## SbF3 (Fm-3m)
HSE06@PBE results
calculated band gap: 5.29 eV
lab value: SbF3 (Ama2): optical gap = 4.3 eV (UV-vis-NIR absorption edge)

## PdNi5Sn2 (No. 25), [100]–[010] shear strain: +2.25%
rev-vdW-DF2 results
calculated band gap: 0.00 eV